Computed values

compound  space group  system  theory  remark  average volume per atom [Å³/atom]  measured
TaZrSiGe  Pmm2  -  GGA-PBE  -  18  -
cubic FeCaO3  -  -  GGA-PBE  -  11  -
NiPdSi2  P21/m  -  PET-OMAD-S (machine-learned potential)  -  13  -
Pb6OTe5  C2/m  -  GGA-PBE  -  33  -
HfTaC2  P2/m  P4/mmm order  r²SCAN  -  12  -
CdPbTe2  R3m  -  revPBE  -  44  -
B2 AlFe  -  (001) biaxial strain, ε = +1.2%  GGA-PBEsol  -  12  unstrained AlFe (Pm-3m): volume 12.32 Å³/atom (diffraction)
InAl2YN4  I-4m2  -  MACE-MPA-0 (machine-learned potential)  -  12  -
CuCo2  I4/mcm  -  GGA-PBEsol  -  11  -
Ni2Pd3PtFe2  Amm2  uniaxial strain ε = +1.2% along [010]  GGA-PBEsol  -  13  -
NaGe2N3  Cmc21  uniaxial strain ε = -0.75% along [010]  r2SCAN+D3(BJ)-ATM  -  12  -
SiO2  I-4  -  MACE-MPA-0 (machine-learned potential)  doubtful  17  SiO2 (P3121): volume 12.62 Å³/atom (diffraction)
ZrTe2  P-3m1  (0001) biaxial strain, ε = +0.75%  LDA  -  28  -
ZnBa2N2  I4/mmm  (100) biaxial strain, ε = -2%  LDA  -  21  unstrained ZnBa2N2 (I4/mmm): volume 22.51 Å³/atom (diffraction)
Al2Sc5P7  C2/m  -  r²SCAN  -  18  -
AlGaO3  R32  R32 atomic arrangement with 12% mixed pairs  SevenNet-l3i5 (machine-learned potential)  -  9  -
CuAgCo2  P-6m2  -  WC  -  12  -
ZrSe2  P42/nmc  -  LDA  -  23  -
WSnS2Se2  Cm  -  rVV10  -  24  -
Hf2SrBaO6  P4/mmm  -  PET-OMat-S+D3(BJ) (machine-learned potential)  -  14  -
β-GeTe  -  -  GGA-PBEsol  -  26  volume 26.81 Å³/atom (diffraction)
Ag4In2Cl5Br  P3m1  -  GGA-PBE  -  32  -
LuLa5O9  Cm  -  MACE-MPA-0 (machine-learned potential)  -  16  -
TiTaC  Imma  -  GGA-PBEsol  -  13  -
W3MoS8  Imm2  +0.75% biaxial strain in the (010) plane  GFN1-xTB (tight binding)  -  17  -
L10 ZnPt  -  under an applied pressure of 9 GPa  CHGNet 0.3.0 (machine-learned potential)  doubtful: it relaxed to a cell whose proportions differ from the given one's by over 8%  14  ZnPt (P4/mmm) at ambient pressure: volume 14.40 Å³/atom (diffraction)
Al11Ta2Ti3  P4mm  uniaxial strain ε = +3.6% along [100]  EAM (force field)  -  17  -
AuBe5-type Ni5Zr  F-43m  (111) biaxial strain, ε = -1.2%  SevenNet-l3i5 (machine-learned potential)  -  12  -
TiSnCa2O6  P4/mmm  -  GGA-PBE  -  13  -
PtIrMn6  P-6m2  -  PW91  -  12  -
TiCoAl2  I4/mmm  -  GGA-PBE  -  14  -
simple cubic Si  -  -  PET-OMat-S (machine-learned potential)  -  16  Si (Fd-3m): volume 20.02 Å³/atom (298 K, diffraction)